Cu₅Al₂ (space group I4/mmm), at 2.5 GPa
functional: LAK
DOS near EF (about ±0.2 eV): 0.243 states/eV per atom

VNb3C2N2 (space group P3m1)
functional: vdW-DF3-opt2
DOS near EF (about ±0.2 eV): 0.594 states/eV per atom

SnSeTe (space group P3m1)
functional: optB88-vdW
DOS near EF (about ±0.2 eV): 0.585 states/eV per atom
mean Fermi velocity ⟨vF⟩: 6.886 10⁵ m/s

Ta₂CrCo (space group P4/mmm)
functional: DFT-PBEsol
DOS near EF (about ±0.2 eV): 0.833 states/eV per atom
mean Fermi velocity ⟨vF⟩: 3.003 10⁵ m/s
Voigt–Reuss–Hill shear modulus: 73.82 GPa
aggregate Young's modulus Y (VRH): 201.1 GPa
c11: 385.5 GPa
c12: 187.4 GPa

FeCl₂F₆ (space group R-3), at 4.5 GPa
functional: rev-vdW-DF2
DOS near EF (about ±0.2 eV): 0.527 states/eV per atom
spin polarization P close to the Fermi level: 94.13 %
maximum local spin moment: 2.170 μ_B

BaSrRhGe (space group R3m), -3% biaxial strain in the (0001) plane
functional: DFT-PBEsol
DOS near EF (about ±0.2 eV): 1.056 states/eV per atom
energy difference ΔE with respect to the unstrained lattice: 17.97 meV/atom
average in-plane stress (tensile positive): -2.974 GPa

MnGaGe (space group P4/nmm), -2% biaxial strain in the (001) plane
functional: DFT-r2SCAN
DOS near EF (about ±0.2 eV): 0.340 states/eV per atom
spin polarization P close to the Fermi level: 52.03 %
maximum local spin moment: 2.507 μ_B
lab value: unstrained MnGaGe (Cu2Sb type, P4/nmm): ordered moment = 1.66 μB (for Mn, M(I) site)

Y₃GaSe₂ (space group Immm), at 1.5 GPa
functional: DFT-PBEsol
DOS near EF (about ±0.2 eV): 0.227 states/eV per atom

Mn₃Ge (space group Pm-3n)
functional: DFT-r2SCAN
DOS near EF (about ±0.2 eV): 0.545 states/eV per atom
spin polarization P close to the Fermi level: -48.49 %
maximum local spin moment: 3.733 μ_B
lab value: Mn3Ge (P63/mmc): ordered moment = 2.5 μB (for Mn, roughly, at 100 K, by neutron diffraction, on a powder)

Ta₆FeAlGa (space group P-6), uniaxially strained by +1% along [0001]
functional: DFT-r2SCAN
DOS near EF (about ±0.2 eV): 0.535 states/eV per atom
energy difference ΔE with respect to the unstrained lattice: 0.680 meV/atom
applied uniaxial stress (σ > 0 for tension): 1.444 GPa

In₃AlSn₄ (space group Cmmm)
functional: DFT-PBEsol
remark: doubtful: the k-mesh, or the interpolation on it, may be too coarse
DOS near EF (about ±0.2 eV): 0.511 states/eV per atom

Ba₂IrNiZn₆ (space group R-3m), uniaxial strain ∥ [1-100]: +2%, transverse dimensions constant
functional: DFT-PBEsol
DOS near EF (about ±0.2 eV): 0.438 states/eV per atom
energy difference ΔE with respect to the unstrained lattice: 2.494 meV/atom
applied uniaxial stress (σ > 0 for tension): 1.937 GPa